When CsTl₄BrF₄ (Cmmm) is calculated with r2SCAN+rVV10, the V/N is 24.6 Å3/atom.

We ran DFT-HSE06 on RaSrMo2O8 (P-3m1) and found that its V/N is 20.8 Å3/atom.

When LiMg₂Mn₃O₈ (Cm) is calculated with r2SCAN+U, the V/N is 10.2 Å3/atom.

We ran DFT-PBE on TlTaCl₆ (F-43m) and found that its V/N is 33.5 Å3/atom.

We ran rev-vdW-DF2 on γ-PdCl2 (P21/c) and found that its V/N is 22.2 Å3/atom. Experimentally, PdCl2 (Pnnm) has a volume of 23.33 Å³/atom (diffraction).

We ran DFT-r2SCAN on Cu3Mo4Te8Br3 (R3) and found that its V/N is 25.7 Å3/atom.

When NaMnBi (P4/nmm) is calculated with r2SCAN+rVV10, the V/N is 25.7 Å3/atom.

When Ag2TiO3 (Fddd) is calculated with DFT-r2SCAN, the V/N is 12.5 Å3/atom. In experiments on Ag2TiO3 (C2/c), the volume is 13.18 Å³/atom (diffraction).